DFT results

At the r²SCAN level, a (10-10)-oriented surface of niobium gallium carbide (Nb3GaC2) (space group P63/mmc, #194) shows an E_ads(F) from r2SCAN of -1.822 eV.
According to r2SCAN+rVV10, the Mg-Au-Zn compound MgAuZn (space group Cmcm, #63) has an E_f of -0.40 eV atom⁻¹.
At the r²SCAN level, a Mg(i) center in Sm-Pt-Al compound SmPt4Al6 (space group P-6m2, #187) (remark: with one Al atom pushed out of its site, with the framework broken) shows an E_bind (single Mg interstitial) of -2.75 eV.
At the PBEsol, at the ground state's structure level, GdB3O6 (space group C2/c) shows an estimated energy separation from the Ce³⁺ 5d state to the conduction band minimum of 0.65 eV.
At the BEEF-vdW, on RPBE's structures level, a (10-10)-oriented surface of cobalt copper antimonide (CoCuSb2) (space group P-3m1, #164) shows an E_ads(H) from BEEF-vdW of -0.14 eV, an E_ads(O) from BEEF-vdW of 1.02 eV and an E_ads(H) − E_ads(O) (BEEF-vdW) of -1.16 eV.
According to PBEsol, A15 Nb3Sb (110) has a surface energy σ of 2.24 J/m^2.
According to r2SCAN, from the Fermi surface, Sc2Rh3Ga (space group R-3m) has an average plasma frequency ωp of 3.99 eV.
According to r2SCAN, against HSE06's band edges, a Be(B) center in zinc blende BP has an acceptor ionization energy ΔEA from the valence band edge of 0.21 eV and a deepest defect energy level (above the VBM or below the CBM, whichever is closer) of 0.21 eV.
According to the study of a defect in DD-RSH-CAM (with r2SCAN+rVV10's lattice and size correction), a Li(Sn) center in tin oxide (SnO) (space group Pmn21, #31) has a donor level below the CBM (DD-RSH-CAM) of 2.12 eV, a DD-RSH-CAM acceptor transition level of the defect relative to the valence band maximum of 0.33 eV and a DD-RSH-CAM depth of the defect's deepest level from the nearer band edge of 0.33 eV.
At the HSE06 with spin-orbit coupling where it matters, averaged at 300 K, over all directions level, mercury zinc telluride (HgZn2Te3) (space group Cc, #9) shows a ⟨mh*⟩ (HSE06) of 0.44 m0.
At the r2SCAN+rVV10 level, CrPSe3 (space group C2/m) shows a ρ_calc of 4.82 g/cm³, an energy above the convex hull of competing phases of 22 meV per atom and a cohesive energy per atom of 3.53 eV atom⁻¹.
According to r²SCAN, the (10-17) surface of RbScO2 (space group R-3m) has a surface energy σ of 0.56 J/m^2.
At the r2SCAN+rVV10 level, a (011)-oriented surface of yttrium cadmium sulfide (Y4CdS2) (space group Cmcm, #63) shows a surface energy σ of 1.24 J/m^2.
According to DD-RSH-CAM with spin-orbit coupling, SbSiTe3 (space group R-3, #148) has a computed VBM–CBM gap of 0.68 eV. Experiment gives it a band gap of 0.6 eV (powder, optical absorption edge).
At the r²SCAN level, the Mn-Pd compound MnPd2 (space group I4/mmm, #139) shows a maximum local magnetic moment of 4.07 Bohr magnetons, a magnetization of 0.00 T, an absolute spin polarisation at the Fermi level of 0.00 % and a FM stabilisation energy against the most favourable competing order of -148 meV per magnetic atom. In experiments on MnPd2 (orthorhombic, Pnma), the ordered moment is 4 μB (powder, for Mn, sample with 32 at% Mn, neutron diffraction).
At the the study of a defect (r2SCAN+rVV10, against HSE06's band edges) level, Tl on Al's site in Al2SbAs (space group I-42d) shows a defect formation enthalpy at mid-gap EF under the growth conditions most favourable to the defect of 0.74 eV.
According to HSE06+D3, thallium cadmium tin telluride (Tl2CdSnTe4) (space group I-42m, #121) has an E_f of -0.36 eV atom⁻¹.
At the r2SCAN+rVV10 level, Cd2P2Se6 (space group C2/m, #12) (remark: no self-trapped carrier was found) shows a hole self-trapping energy of 0.00 eV.
At the r²SCAN level, K3Ta(O2)4 (101) (space group I-42m, #121) shows a surface energy σ of 0.35 J/m^2.
At the r2SCAN+rVV10 level, Cu2CdGeTe3Se (space group Cm, #8) shows a mean atomic volume of 26.8 Å3/atom.
According to r²SCAN, Rh3BSb (space group P63/m, #176) has a net magnetization of 0.00 Bohr magnetons per atom.
At the PBEsol level, the Sr-Pd compound SrPd5 (space group P6/mmm, #191) shows an E_f of -0.34 eV atom⁻¹.
At the HSEsol level, AgPb7Sn8Te16 (space group P1) shows a ρ_calc of 7.43 g/cm³ and an energy above the convex hull of competing phases of 19 meV per atom.
At the r²SCAN level, the Ba-Pt compound Ba6Pt (space group Pnma, #62) shows a net magnetization of 0.00 Bohr magnetons per atom.